Be2PoTe (P-4m2) was studied in r2SCAN+rVV10, from the elastic constants, where its longitudinal sound speed of a polycrystal equals 4.17 km/s, its shear sound speed of a polycrystal equals 2.49 km/s and its Debye temperature from the elastic constants equals 284 K.

Within r²SCAN, SrTm5MgS8 (Immm) is found to have a density of 6.15 g/cm³, an energy above competing phases of 50 meV/atom and a states at Fermi level of 0.21 per eV per atom.

Al2GeTe (I-42d) was studied in r²SCAN, where its formation energy equals -0.27 eV per atom.

Within r²SCAN, Mo2F (P-3m1) is found to have a root-mean-square Fermi velocity of 5.47 10⁵ m/s, a plasma frequency along a of 8.89 eV, a plasma frequency along b of 8.89 eV and a plasma frequency along c of 2.81 eV.

Within r²SCAN, delafossite AgScO2 (R-3m) is found to have a magnetic moment of 0.00 μB per atom.

Within revTPSS, AgGaAl4 (R-3m) is found to have a density of 4.82 g/cm³ and a states at Fermi level of 0.38 per eV per atom.

Within r²SCAN, MnSnN2 (Pna21) is found to have a formation energy of -0.17 eV per atom.

BaNb3O6 (P-62m) was studied in r²SCAN, where its volume equals 15.2 Å³ per atom. In experiments on BaNb3O6 (R3m), the volume is 13.19 Å³/atom (diffraction).

Within GGA-PBEsol, PaSi3 (Pm-3m) is found to have a density of 7.75 g/cm³, an energy above competing phases of -73 meV/atom and a states at Fermi level of 0.62 per eV per atom.

ErBiV2W2O12 (P21) (temperature: 300) was studied in r2SCAN+U, where its share of the heat-carrying phonons' scattering that is by four-phonon collisions at 300 K by the Boltzmann equation in r2SCAN+U equals 5.3 % and its free path beyond which half of the heat is carried at 300 K by the Boltzmann equation in r2SCAN+U equals 39.9 nm.

The (001) surface of Hf3ZrTa8Sb3As (Pmm2) was studied in r²SCAN, where its surface energy equals 1.24 J/m².

La8As2O8Se (C2/m) was studied in r2SCAN+rVV10 with the gap of HSE06, with independent particles, where its film's extinction coefficient k at 193 nm equals 1.22 and its film's refractive index n at 193 nm equals 2.05.

The (110) face of LaScGaN3 (Cc) was studied in r²SCAN, where its surface energy equals 1.17 J/m².

Re4O (P-3m1) was studied in r²SCAN, where its volume equals 13.8 Å³ per atom.

K11Bi5O12 (Cm) was studied in r2SCAN+rVV10, where its bulk modulus equals 32 GPa.

Within r2SCAN+rVV10, TiWMoO8 (P21) is found to have a shear modulus of 65 GPa and a Young's modulus of 157 GPa.

Pb4MgSe5 (C2/m) (temperature: 600, bands: hse06, doping: 19) was studied in Boltzmann transport at a constant relaxation time (r2SCAN's bands fitted to HSE06's, with spin-orbit coupling), where its Seebeck coefficient with 10¹⁹ holes per cm³ at 600 K from the bands alone equals 255 μV/K, its conductivity mass with 10¹⁹ holes per cm³ at 600 K equals 0.21 mₑ, its complexity factor with 10¹⁹ holes per cm³ at 600 K equals 2.2, its peak power factor with holes at 600 K for 10 fs equals 12.3 μW/(cm K²), its peak power factor with holes at 600 K for 10 fs along the best axis equals 34.0 μW/(cm K²) and its ratio of the best axis's peak power factor with holes at 600 K to the worst axis's at that doping equals 5.7.

Within r2SCAN+rVV10, Ta5Sn2Si (I4/mcm) is found to have a magnetic moment of 0.00 μB per atom.

ScTe3 (Cmcm) was studied in r2SCAN+rVV10, where its density equals 6.34 g/cm³, its energy above competing phases equals 89 meV/atom, its cohesive energy equals 3.74 eV/atom and its states at Fermi level equals 0.23 per eV per atom.

Ba3Al2Ge4 (P31m) was studied in r2SCAN with the coupling to phonons, where its Sommerfeld coefficient γ in r2SCAN equals 19.44 mJ/(mol K²).

The (10-13) face of C14 Laves phase ZrRu2 was studied in r²SCAN, where its surface energy equals 2.50 J/m².

Within HSE, SrCdSn2O6 (R-3) is found to have a volume of 13.8 Å³ per atom.

Within HSE, Fr2Mg2(SO4)3 (P213) is found to have an electronic permittivity of 2.54, a lowest optical vibration at Γ of 43 cm⁻¹ and a highest vibration at Γ, with the longitudinal shift of 1249 cm⁻¹.

Within phonons alone in r2SCAN, at 300 K, CoCu3Al6 (P-3m1) (spin-orbit: if heavy) is found to have a phonon-limited resistivity at 300 K of 8.61 μΩ cm and a mean free path of electrons at 300 K in r2SCAN, with any correction for spin-orbit coupling of 22.9 nm.